{"compound": "RuPd2Pt8", "space_group": "C2/m, no. 12", "method": "r2SCAN meta-GGA", "remark": "metallic, and in good metals electrons carry most of the heat", "K/G": 3.09, "longitudinal speed of sound [km/s]": 4.26, "vt [km/s]": 2.03, "mean sound velocity vm [km/s]": 2.28, "Debye temperature TD [K]": 274, "minimum lattice thermal conductivity κ_min [W/(m·K)]": 0.76}
{"compound": "La2Ag4Zn3Ga", "space_group": "P-4m2, no. 115", "method": "r2SCAN meta-GGA", "density of states at the Fermi energy [per eV per atom]": 0.68}
{"compound": "Ba3Pd4P4", "space_group": "Pmmm, no. 47", "method": "r2SCAN meta-GGA", "resistivity × MFP, worst axis [×10⁻¹⁶ Ω m²]": 39.6}
{"compound": "C8H14CuN4O6", "space_group": "P21", "method": "r²SCAN+rVV10", "bulk elastic modulus [GPa]": 22}
{"compound": "KTl4Cl5", "space_group": "Immm, no. 71", "method": "HSE06 hybrid DFT", "calculated minimum direct band gap [eV]": 3.42, "calculated band gap including spin-orbit coupling [eV]": 3.15, "calculated spin-orbit-corrected direct band-gap energy [eV]": 3.19}
{"compound": "C18H26Lu2N2O20", "space_group": "P-1, no. 2", "method": "r²SCAN+rVV10", "electron effective mass m* [m_0]": 6.20}
{"compound": "RbYTe2", "space_group": "P63/mmc, no. 194", "method": "r²SCAN+rVV10 shifted to the HSE06 gap", "n∞": 2.44, "ε∞": 5.96, "refractive index n (λ = 589 nm)": 2.71, "optical birefringence (λ → ∞)": 0.123, "double refraction for 589 nm light": 0.212, "absorption threshold for vertical transitions at α = 1 μm⁻¹ [eV]": 2.94}
{"compound": "Pt7ZnGe2", "space_group": "I4/mmm, no. 139", "method": "r2SCAN meta-GGA", "mean imaginary part of the interband dielectric function from 800 to 2500 nm": 54}
{"compound": "RhPt12Zn3", "space_group": "P4/mmm, no. 123", "method": "r2SCAN meta-GGA", "average volume per atom [A^3/atom]": 15}
{"compound": "BaZnF4", "space_group": "I4/mcm, no. 140", "method": "r²SCAN shifted to the HSE06 gap", "no(589 nm)": 1.49, "index of refraction along c at a wavelength of 589 nm": 1.50, "lab value": "BaZnF4 (Cmc21): refractive index = 1.514 (at 1060 nm, greatest principal value), refractive index = 1.517 (at 530 nm, along c)"}
{"compound": "Ti3VPd", "space_group": "Ima2, no. 46", "method": "r2SCAN meta-GGA", "ΔEf [eV/atom]": -0.2}
{"compound": "Cs3Rh2O6", "space_group": "R-3, no. 148", "method": "r2SCAN meta-GGA", "Drude plasma energy ħΩ_p [eV]": 0.89, "√⟨v_F²⟩ [×10⁵ m/s]": 2.36, "product of electrical resistivity ρ and carrier mean free path λ [×10⁻¹⁶ Ω m²]": 163, "ħω_p,min [eV]": 0.12, "maximum Drude plasma frequency [eV]": 1.53, "product of resistivity and electron mean free path along the most favourable axis [×10⁻¹⁶ Ω m²]": 55.7}
{"compound": "Au13Al2", "space_group": "P-1", "method": "r2SCAN meta-GGA", "Au 5d projected DOS at the Fermi level (states/eV per Au atom)": 0.089, "Al 3p projected DOS at the Fermi level (states/eV per Al atom)": 0.36}
{"compound": "RbBa2CrCl8", "space_group": "P-1, no. 2", "method": "r²SCAN+U+rVV10", "average spin moment ms per Cr site including the moments it induces [μ_B]": 3}
{"compound": "B20 NiSi", "method": "r2SCAN meta-GGA", "Drude plasma energy ħΩ_p [eV]": 2.88, "√⟨v_F²⟩ [×10⁵ m/s]": 3.52, "product of electrical resistivity ρ and carrier mean free path λ [×10⁻¹⁶ Ω m²]": 21.8, "lab value": "NiSi (Pnma): plasma energy = 3.8 eV (Drude fit to optical constants)"}
{"compound": "CaV2O6", "space_group": "C222", "method": "r²SCAN shifted to the HSE06 gap", "n∞": 2.03, "ε∞": 4.12, "refractive index n (λ = 589 nm)": 2.10, "optical birefringence (λ → ∞)": 0.080, "double refraction for 589 nm light": 0.087, "V-number": 22}